Compound; Space group; System; Functional; Remark; Result; measured
tetragonal NiAsO4; No. 109; -; r²SCANh; -; volume 9 Å³ per atom; -
Ba7Mo4O19; C2/m; -; hybrid DFT (HSE06); -; "calculated least direct gap 3.57 eV; calculated band gap with spin-orbit coupling 3.50 eV"; -
cubic Ti7MoN8 (titanium molybdenum nitride); No. 225; -; DFT (PBEsol); -; bulk modulus 311 GPa; -
orthorhombic Cd2BeO3 (cadmium beryllium oxide); No. 36; -; hybrid DFT (HSE06); -; volume 12 Å³ per atom; -
cubic Ta3Ga2N (tantalum gallium nitride); No. 213; He_{i} defect; DFT (r2SCAN); -; "binding energy of one added He atom -4.30 eV; volume that one added He atom takes up 7.2 Å³; change of the cell's net moment with one He atom added 0.00 μB"; -
orthorhombic Hf3N2 (hafnium nitride); No. 71; (150)-oriented surface; DFT (r2SCAN); -; work function 3.0 eV; -
cubic CuGa5O8 (copper gallium oxide); No. 216; Fe_{i} defect; DFT (r2SCAN); with the framework broken; binding energy of one added Fe atom -3.37 eV; -
triclinic Ca10AlTi8NbSi10O50; No. 2; -; r²SCAN+U; -; net magnetic moment 0.0 μB per atom; -
monoclinic MnTaO4 (manganese tantalum oxide); No. 13; -; hybrid DFT (HSE06); -; calculated band gap 3.0 eV; -
monoclinic Ti4TaIr intermetallic; No. 12; (21-1)-oriented surface; DFT (r2SCAN); -; surface energy 2.3 J/m²; -
triclinic Ca7Sn16WO32 (calcium tin tungsten oxide); No. 1; -; DFT (r2SCAN); -; "density 5.62 g/cm³; energy above competing phases 181 meV/atom; cohesive energy 4.93 eV/atom"; -
orthorhombic SiNF; No. 31; -; r²SCAN+rVV10; -; "density 3.02 g/cm³; energy above competing phases 13 meV/atom; cohesive energy 5.69 eV/atom"; -
skutterudite cobalt triarsenide; No. 204; Ca_{i} defect; the study of a defect (r²SCAN, against HSE06's band edges); -; "defect's formation energy in mid-gap, under the growth that favours it 1.33 eV; interstitial's formation energy in mid-gap, from its element -0.94 eV"; -
orthorhombic CuBe31O32 (copper beryllium oxide); No. 42; -; DFT (r2SCAN); the magnetic order is undecided; net magnetic moment 0.0 μB per atom; -
tetragonal Nb4Au intermetallic; No. 87; -; DFT (r2SCAN); -; calculated band gap 0.0 eV; -
tetragonal TcBe3 intermetallic; No. 123; -; DFT (r2SCAN); -; "density 5.43 g/cm³; energy above competing phases 54 meV/atom; cohesive energy 4.70 eV/atom; states at Fermi level 0.29 per eV per atom"; -
rock-salt strontium monoxide; -; -; r²SCAN0; -; net magnetic moment 0.0 μB per atom; -
Hf7TiO16; P-1; -; hybrid DFT (HSE06); -; "electronic permittivity 4.45; lowest optical vibration at Γ 80 cm⁻¹; highest vibration at Γ, with the longitudinal shift 816 cm⁻¹"; -
C54 TiSi2; Fddd; (001) surface; DFT (r2SCAN); on (001), C next to Ti, H to Si and Ti; energy of CH4's fragments side by side in r2SCAN 0.40 eV; -
tetragonal yttrium oxide fluoride; -; -; a learned potential, harmonic, on a structure that the potential relaxed and DFT didn't; -; "lowest optical phonon at Γ (negative if imaginary) by a learned potential 141 cm⁻¹; highest phonon at Γ without the LO shift by a learned potential 560 cm⁻¹; lowest phonon among the waves that double the cell (negative if imaginary) by a learned potential 65 cm⁻¹; most imaginary phonon (negative, or 0 if there is none) by a learned potential 0 cm⁻¹; top of the phonon spectrum by a learned potential 651 cm⁻¹; mean phonon frequency by a learned potential 307 cm⁻¹"; -
FeB; Cmcm; (111) surface; PET-MAD, on structures that it relaxed and DFT didn't; on (111), with the saddle 0.58 eV below the gas; barrier to splitting gaseous H2 by a learned potential, which relaxed the structures 0.00 eV; -
Sr3Sc2O6; I4/mmm; -; r²SCAN+rVV10; -; formation energy -3.4 eV per atom; -
orthorhombic Cd2ZnO3 (cadmium zinc oxide); No. 44; -; hybrid DFT (HSE06); -; volume 15 Å³ per atom; -
orthorhombic La4NiIr3 intermetallic; No. 25; -; DFT (r2SCAN); -; "shear modulus 22 GPa; Young's modulus 59 GPa"; -
hexagonal titanium monosulphide; No. 194; spin-restricted; DFT (r2SCAN); -; volume 15 Å³ per atom; TiS (P63/mmc): volume 15.18 Å³/atom (diffraction)
CaFe2O4-type BaLa2O4; -; metal: Al, role: anode; DFT (r2SCAN); -; "mean voltage with Al down to 0.05 V 0.13 V; capacity for Al down to 0.05 V 1342 mAh/g; change of volume with Al down to 0.05 V 126 %"; -
K2Mn2C12O12·2H2O; P21/c; -; DFT (r2SCAN); -; bulk modulus 45 GPa; -
Sc2CoGa8; P4/mmm; pH: 7; a Pourbaix diagram (r²SCAN, with tabulated energies of ions and oxides); -; "driving force to decompose in water at pH 7 and 0 V 1.67 eV per atom; share of its atoms other than O and H that dissolve or leave as gas at pH 7 and 0 V 9 %; volume of the solids with oxygen that it turns into at pH 7 and 0 V, over its own 1.5"; -
CuAu-ordered CuInS2; P-4m2; -; r²SCAN+rVV10; -; bulk modulus 78 GPa; CuInS2 (I-42d): bulk modulus 75 GPa
tetragonal TaW7 intermetallic; No. 123; Cl_{i} defect; DFT (r2SCAN); -; "binding energy of one added Cl atom -7.27 eV; volume that one added Cl atom takes up 20.8 Å³; change of the cell's net moment with one Cl atom added 0.00 μB"; -
TiZn; Fd-3m; -; hybrid DFT (HSE06); -; calculated band gap 0.0 eV; -
TaRh4Zn3; P4/mmm; interstitial Co; DFT (r2SCAN); -; "binding energy of one added Co atom -4.84 eV; volume that one added Co atom takes up 19.6 Å³; change of the cell's net moment with one Co atom added 2.18 μB"; -